DFT results

According to r2SCAN meta-GGA, Au<sub>2</sub>MnAl [Cmmm] has a ρ<sub>calc</sub> of 12.19 g/cm^3, a formation energy with respect to competing phases of 33 meV/atom, a crystal binding energy relative to isolated atoms of 3.76 eV/atom and a total density of states (TDOS) at E<sub>F</sub> of 0.31 per eV per atom.
According to r2SCAN meta-GGA, Cr2CoIr2B4 [Cmmm] has a largest local moment of 1.72 μB, a J<sub>s</sub> of 0.00 T, an abs(P(E<sub>F</sub>)) of 0.0 % and an energy of the lowest non-ferromagnetic order relative to the ferromagnetic state of -90.3 meV per magnetic atom.
At the r2SCAN meta-GGA level, Nb<sub>2</sub>WB<sub>6</sub> [P6/mmm] shows a calculated E<sub>gap</sub> of 0.00 eV.
According to r2SCAN meta-GGA, Y<sub>3</sub>Mg<sub>3</sub>Co<sub>4</sub> [Cmmm] has a magnetic moment per atom of 0.64 μB per atom.
According to DD-r2SCANH with spin-orbit coupling, Pb<sub>2</sub>IF<sub>3</sub> [Cmcm] has a calculated E<sub>gap</sub> of 4.35 eV.
According to HSE06 hybrid DFT, Tl2ZnSe4 [I-4] has a calculated E<sub>g</sub>^dir of 1.02 eV.
According to r2SCAN meta-GGA, GdCoIrSi<sub>2</sub> [I-4m2] has a bulk modulus B<sub>0</sub> of 166 GPa.
According to r2SCAN meta-GGA, LiTaS<sub>2</sub> [R3m] has a modulus of rigidity of 63 GPa and an E of 153 GPa.
At the r2SCAN+rVV10 level, KTl2GaF6 [C2/m] shows a calculated E<sub>gap</sub> of 4.72 eV.
At the HSE06 hybrid DFT level, Tl2CO3 [Cmc21] shows a calculated E<sub>gap</sub> of 3.69 eV.
According to r2SCAN meta-GGA, NpGa<sub>2</sub> [I4<sub>1</sub>/amd] has a largest local moment of 3.83 μB, a J<sub>s</sub> of 0.00 T, an abs(P(E<sub>F</sub>)) of 0.0 % and an energy of the lowest non-ferromagnetic order relative to the ferromagnetic state of -15 meV per magnetic atom. When NpGa2 (P6/mmm) is measured, the ordered moment is 2.39 μB (for Np, Mössbauer spectroscopy and magnetization).
According to r2SCAN+rVV10, MoOCl<sub>4</sub> [P-1] has a lattice energy U<sub>L</sub> of 110.4 kJ mol⁻¹.
According to PBEsol+DMFT at 600 K with a fixed double counting, paramagnetic, LiCo3Rh4 [P4/mmm] (double counting: fixed, kelvin: 600) has a DMFT bandgap E<sub>g</sub> in the PM phase of 0.0 eV, a correlation-induced mass enhancement calculated with DMFT of 3.4, a Sommerfeld parameter γ per f.u. in dynamical mean-field theory (DMFT) of 280.7 mJ/(mol K²), a largest dynamically screened local magnetic moment along a single axis in the paramagnetic phase (DMFT) of 1.7 μB and a maximum DMFT instantaneous local moment √⟨m_z²⟩ of 1.99 μB.
At the r2SCAN meta-GGA level, Mn3Ir4 [Cmcm] shows a heat of formation of -0.40 eV/atom.
At the DFT (PBE) level, SmDy<sub>2</sub>O<sub>4</sub>I [Cmcm] shows a ρ<sub>calc</sub> of 7.41 g/cm^3.
According to r2SCAN+rVV10, CsKPa2Se6 [R32] has a ρ<sub>calc</sub> of 5.67 g/cm^3 and a crystal binding energy relative to isolated atoms of 4.75 eV/atom.
According to r2SCAN meta-GGA, K<sub>2</sub>Pt<sub>4</sub>Si [I-4m2] has a mean atomic volume of 24.4 Å³/atom.
At the r2SCAN meta-GGA level, Pb<sub>3</sub>O<sub>4</sub> [P4<sub>2</sub>/mbc] shows a magnetic moment per atom of 0.00 μB per atom.
At the the RPA on formation and cohesion (on PBE's orbitals) level, rock-salt ScBi [Fm-3m] shows an ACFDT-RPA formation energy of -0.79 eV/atom and an atomisation energy per atom within the random phase approximation (RPA) of 3.88 eV/atom.
According to r2SCAN+U, V<sub>2</sub>OCl<sub>2</sub> [Fddd] has a bulk modulus B<sub>0</sub> of 67 GPa.
At the r2SCAN+D4 level, NOCl<sub>2</sub> [P2<sub>1</sub>] shows a mean atomic volume of 22.1 Å³/atom.
At the r2SCAN meta-GGA level, matlockite-type EuIF (remark: the magnetic order is undecided) shows a largest local moment of 6.78 μB, a J<sub>s</sub> of 1.00 T and an energy of the lowest non-ferromagnetic order relative to the ferromagnetic state of 0.0 meV per magnetic atom.
According to DFT (PBE), NaMgBO<sub>3</sub> [C2/c] has a heat of formation of -2.39 eV/atom.
According to HSE06 hybrid DFT, GeSi<sub>2</sub>O<sub>6</sub> [C2/c] has a calculated E<sub>g</sub>^dir of 6.81 eV.
At the DD-r2SCANH with spin-orbit coupling level, PbLu<sub>2</sub>O<sub>4</sub> [Pnma] shows a calculated E<sub>gap</sub> of 4.07 eV.
According to r2SCAN+U, NaLiUF8 [I-4] has a ρ<sub>calc</sub> of 4.81 g/cm^3 and a formation energy with respect to competing phases of -6 meV/atom.
According to r2SCAN+rVV10, PbHSBr [C2/m] has a heat of formation of -0.62 eV/atom.
According to r2SCAN meta-GGA, Rb<sub>2</sub>CrO<sub>4</sub> [C2/m] has a magnetic moment per atom of 0.00 μB per atom.
At the r2SCAN meta-GGA level, NaCaC<sub>2</sub>N [Pm] shows a magnetic moment per atom of 0.00 μB per atom.
At the r2SCAN+U level, NbMo2O8 [Cm] shows a mean atomic volume of 13.9 Å³/atom.
At the r2SCAN meta-GGA level, wurtzstannite Cu<sub>2</sub>FeSnS<sub>4</sub> shows a mean atomic volume of 19.8 Å³/atom. Measurements on Cu2FeSnS4 (P-42m) find a volume of 19.84 Å³/atom (diffraction).
According to HSE06 hybrid DFT, FeS [P321] has a largest local moment of 3.49 μB, a J<sub>s</sub> of 0.00 T and an energy of the lowest non-ferromagnetic order relative to the ferromagnetic state of -125 meV per magnetic atom. Experiment gives FeS (P-62c) an ordered moment of 3.21 μB (for Fe).